With r2SCAN+D3(BJ), we obtain for tantalum diselenide (Cmce, orthorhombic) a formation energy of -0.92 eV/atom.
With LDA, we obtain for P substituting for N in Sc3InN2 (P63/mmc) (25% P) a density of states within about 0.4 eV of the Fermi level of 0.387 states/eV per atom.
Calculations on Bi substituting for As in GeAs2Te4 (R-3m) (25% Bi) with HSEsol yield a computed widest gap near the Fermi level of 0.532 eV and a computed gap between filled and empty levels of 0.532 eV.
Calculations on PtLa6Se5 (C2/m, monoclinic) with PBEsol yield a lowest optical phonon at the zone centre (negative if imaginary) of 69.23 cm⁻¹.
Calculations on a freestanding sheet of CdGeBr4 (C2/m, monoclinic) (1 layer) with N12 yield an electron affinity of 3.55 eV.
With r2SCANh, we obtain for NbTaBi2O8 (P2, monoclinic) an onset of strong absorption (10 per μm) of 4.089 eV, a reflectance at 589 nm of 17.81 %, a refractive index at 589 nm of 2.460, an extinction coefficient at 589 nm of 0.000, a refractive index at 193 nm of 2.627 and an extinction coefficient at 193 nm of 1.511.
Calculations on neutral Cl on the As site in Ca3AsClBr2 (P4/mmm, tetragonal) (28-atom cell, from the pure elements) with SCAN+rVV10 (remark: doubtful: it includes the strain energy of another functional's geometry) yield a formation energy of 1.18 eV.
Calculations on Mo4V6TiHf3 (Cm, monoclinic) with PBEsol yield a volume of 15.4 Å³/atom.
With HSE06, we obtain for a B-for-C substitution (next to 3 Ta and 3 Zr) in TaZr2C2N (P3m1, trigonal) (1 in 8) a substitution energy of 0.38 eV.
Calculations on Sc3GaO (Pm-3m) with PBEsol yield a density of states within about 0.4 eV of the Fermi level of 0.618 states/eV per atom.
With r2SCAN+D3(BJ)-ATM, we obtain for Mo2W3S5Se5 (Cm, monoclinic) (remark: doubtful) a mean electron effective mass of 0.65 m_e.
Calculations on CuRb2Cl2Br2 (Cmce, orthorhombic) with LDA yield a net magnetic moment of 0.14 μB/atom.
Calculations on Y3RuGa3Ge2 (P-62m) with PET-OMAD-S (machine-learned potential) yield a shear modulus (Hill average) of 59.24 GPa, a Young's modulus (Hill average) of 145.7 GPa, an elastic constant C11 of 144.3 GPa, an elastic constant C12 of 43.80 GPa, an elastic constant C13 of 67.12 GPa and an elastic constant C33 of 173.5 GPa.
With SOGGA, we obtain for Os7Sc4Ge6 (Im-3m, cubic) a density of states within about 0.4 eV of the Fermi level of 0.706 states/eV per atom.
With HSE12s, we obtain for a Na-for-Al substitution (site 1 of 3) in Al5Mo (P6_322, hexagonal) (1 in 40) a density of states within about 0.4 eV of the Fermi level of 0.165 states/eV per atom.
Calculations on a (0 1 0)-oriented surface of Ga2IrO6 (Pnnm, orthorhombic) (10.3 Å film) with r2SCAN yield a work function of 6.84 eV.
Calculations on CaMnIn4S8 (R3m) with r2SCAN (remark: not the ground state) yield a lattice constant a of 7.787 Å and a lattice constant c of 18.87 Å.
Calculations on a Zr-for-vanadium substitution in copper(II) orthovanadate (P-1, triclinic) (1 in 4) with r2SCAN yield a largest spin moment on one atom of 0.687 μB.
With PBEsol, we obtain for In4WMoNa2F12 (I4/mmm, tetragonal) (remark: doubtful: two programs disagree under PBEsol) a density of states within about 0.4 eV of the Fermi level of 0.516 states/eV per atom, a spin polarisation near the Fermi level of 4.07 % and a largest spin moment on one atom of 0.602 μB.
With HSE06, we obtain for a (0 0 1)-oriented surface of TaRhO4 (P2/c, monoclinic) (5.1 Å film) a mean distance to the nearest neighbour of 1.875 Å, a distance between the film's outermost nuclei of 4.152 Å and a shortest distance between two atoms of 1.823 Å.
With HSE06, we obtain for a (1 0 0)-oriented surface of AgYCaS3 (P2_1/m, monoclinic) (21.9 Å film) an ionization energy of 6.04 eV.
With N12, we obtain for a neutral Sb vacancy defect (4-fold site) in PdRh4Sr2Sb3 (P-4m2, tetragonal) (30-atom cell, from the pure elements) (remark: doubtful: it includes the strain energy of another functional's geometry) a formation energy of 3.25 eV.
Calculations on a neutral Pt vacancy (site 1 of 5) in CoPt5 (Amm2) (36-atom cell) with r2SCAN yield a mean outward shift of the defect site's first shell of neighbours of -0.062 Å and a largest shift of a host atom of 0.118 Å.
With HSE06, we obtain for a Ge-for-Hg substitution in montroydite (mercury oxide) (1 in 16) a computed widest gap near the Fermi level of 1.320 eV and a computed gap between filled and empty levels of 1.320 eV. In experiments on undoped HgO (Pnma), the band gap is 2.19 eV (powder, photoconductivity).
With LDA, we obtain for a sheet of SnGeSe2 an electron affinity of 3.74 eV.
With r2SCAN, we obtain for CuCo7 (Imm2, orthorhombic) a computed band gap of 0.00 eV.
With r2SCAN+rVV10, we obtain for a (1 1 0)-oriented surface of Ni4CoFe2 (I4/mmm, tetragonal) (8.7 Å film) a net magnetic moment of 1.53 μB/atom.
Calculations on a neutral Mo vacancy defect (site 3 of 3) in Mo5Nb (C2/m, monoclinic) (36-atom cell, Nb-rich) with r2SCAN+SOC (remark: doubtful: it includes the strain energy of another functional's geometry) yield a formation energy of 3.66 eV.
With HSE06, we obtain for Pb2As3O6Br (P21/m) a lattice constant a of 8.452 Å, a lattice constant b of 5.381 Å and a lattice constant c of 10.88 Å.
With r2SCAN, we obtain for a Mn-for-Ga substitution in MAX-phase GaTa2C (1 in 8) a lattice constant a of 3.100 Å, a lattice constant c of 13.67 Å, a mean distance from the doped site to its 12 nearest neighbours of 2.972 Å and a change in volume per atom of 0.392 %.
With MACE-MPA-0 (machine-learned potential), we obtain for a (1 1 0)-oriented surface of Sn4Au2Pd (C2/m, monoclinic) (3.9 Å film) a surface energy of 0.54 J/m2.
With PBEsol0, we obtain for WO3 (Pm-3m) a computed widest gap near the Fermi level of 2.271 eV and a computed gap between filled and empty levels of 2.271 eV. Experimentally, WO3 (P21/c) has a band gap of 2.7 eV (n-type).